formula, symmetry, system, functional, average volume per atom [Å³/atom], lab value
In3AlP4, Pm, -, WC, 24.4, -
Ir1 Mg1 Zn1, I4mm, -, SCAN+rVV10, 14.2, -
HfTi2MoN4, P3m1, -, DFT (r2SCAN), 10.1, -
O2 Sc1 Y1, R-3m, P = 12 GPa, HISS, 15.3, -
SrSnO3, R-3c, -, r2SCAN-L, 13.4, SrSnO3 (Pnma): volume = 13.13 Å³/atom (diffraction)
ordered AlClI0.5Br1.5, P1, -, vdW-DF3-opt1, 27.0, -
Cr1 Ni1 O3, R-3, -, DFT (r2SCAN), 9.4, -
K4SeSO6, P3m1, -3% biaxial strain in the (0001) plane, r2SCAN+D3(BJ), 17.5, -
Cd1 Cu2 Se3 Si1 Te1, Cm, -, DFT-PBEsol, 23.2, -
Cu1 Ni1 Si2 Zr1, I-4m2, "ε_[100] = +1.2%, uniaxial", DFT (LDA), 13.4, -
As1 In5 N2 Sb2, Cm, -, hybrid DFT (HSE06), 24.4, -
Al3 As1 In3 P5, Cm, -, PET-OMat-S (machine-learned potential), 23.9, -
TiSi, Cmcm, -, DFT-PBEsol, 14.5, -
Sn4CdSeTe4, R3m, -, SevenNet-0 (machine-learned potential), 30.8, -
Al1 Co4 Nb1, F-43m, "ε_[001] = +1.5%, uniaxial", DFT-PBEsol, 11.8, -
ordered Ge0.2Si0.8, Imma, -, DFT (r2SCAN), 20.6, -
Bi3 Cd2 Cs1 Mg2, P4mm, -, PET-OMat-S (machine-learned potential), 35.4, -
H1 Se1 Tl1, P-1, -, SevenNet-l3i5+D3(BJ) (machine-learned potential), 25.5, -
Al1 Cu1 Mo1, P4/nmm, -, hybrid DFT (HSE06), 14.1, -
Ca2Ti2SnSiO10, C2, +2.25% biaxial strain in the (010) plane, PET-OMAD-S (machine-learned potential), 12.7, -
CsCl-type RuZr, -, -, rev-vdW-DF2, 17.2, volume = 17.21 Å³/atom (diffraction)
Ag1 Pt4 Sr1, F-43m, -, PET-OMAD-S (machine-learned potential), 18.0, -
Cs2BaCd2Se4, C2/m, +2.4% uniaxial strain along [100], DFT-PBEsol, 34.6, -
As1 Ba2, I4/mmm, +1.5% equibiaxial strain in (100), DFT (r2SCAN), 38.8, unstrained As1 Ba2 (I4/mmm): volume = 38.07 Å³/atom (diffraction)